First-principles data

## Tl₃Hg₃ScO₃ [C2/m]
r2SCAN+rVV10 results
calculated smallest valence-to-conduction band separation at the same k-point: 0.43 eV

## Rb₂TlIn₂ [I4/mmm]
r2SCAN+rVV10 results
crystallographic density D_x: 5.44 g/cm^3
cohesive energy: 2.11 eV/atom

## GdPd₃B [Pm3̄m]
DFT-r2SCAN results
volume: 16.0 Å³ per atom
observed: volume 14.25 Å³/atom (diffraction)

## mercury ferrite (HgFe₂O₄) [Fd3̄m]
r2SCAN+U results
volume: 12.2 Å³ per atom

## ZrBe₂Si₂ [P4/mmm], without spin polarization
DFT-r2SCAN results
formation energy: -0.17 eV/atom

## KBaHgBi [P4/nmm]
DFT-r2SCAN results
formation energy: -0.75 eV/atom

## LuUCl₈ [I4̄]
r2SCAN+U results
crystallographic density D_x: 4.71 g/cm^3
energy above the convex hull of competing phases: 91 meV/atom

## AgTiO₃ [Im3̄]
DFT-r2SCAN results
magnetic moment: 0.00 Bohr magnetons per atom

## RbPdAuCl4 [P-1]
DFT-r2SCAN results
volume: 27.9 Å³ per atom

## Cs₂FeGeTe₄ [C2]
DFT-r2SCAN results
magnetic moment: 0.50 Bohr magnetons per atom

## Na₂NiP₂O₇ [P1̄]
DFT-r2SCAN results
formation energy: -2.22 eV/atom

## Ba₂Bi₂O₇ [Imma]
DFT-r2SCAN results
crystallographic density D_x: 7.39 g/cm^3
energy above the convex hull of competing phases: -15 meV/atom
cohesive energy: 4.42 eV/atom

## TiNbS₂ [P3̄m1]
DFT-PBE results
formation energy: -1.22 eV/atom

## zinc blende manganese monosulfide
r2SCAN+rVV10 results
magnetic moment: 0.00 Bohr magnetons per atom

## NbO(AsO₄) [P4/n]
DFT-r2SCAN results
volume: 12.6 Å³ per atom

## Ca4MnO5 [I4/m]
r2SCAN+U results
crystallographic density D_x: 3.72 g/cm^3
energy above the convex hull of competing phases: 16 meV/atom